vdW-DF-cx run on beta-GaS [P63/mmc] finished: ΔE_f = -0.7 eV/atom [lab value: formation enthalpy -210 kJ/mol (298 K, thermochemical tables)]
HSE06 run on CoAlO3 [R3c, rhombohedral] finished: calculated direct band gap = 3.89 eV
r²SCAN+rVV10 run on ZnSbO3F [Cm, monoclinic] finished: V/N = 11 Å³ per atom
RPBE run on ScFeP [Pnma, orthorhombic], compare: mixture finished: V_0 (RPBE) = 14.67 Å³ per atom, formation energy computed using the RPBE functional = -0.987 eV/atom, highest RPBE on-site magnetic moment = 2.08 μ_B
r2SCAN run on W4Co4B3C [Pm, monoclinic] finished: V/N = 10 Å³ per atom
r2SCAN run on MgMo9Zn7Al18Ge [P1, triclinic] finished: V/N = 15 Å³ per atom
r²SCAN+rVV10 run on HoErOs2B4 (011) [P2_1/m, monoclinic] finished: surface energy = 2.6 J/m2
r²SCAN+rVV10 run on BaLaHOF2 [P4mm] finished: total magnetic moment per atom = 0.0 Bohr magnetons per atom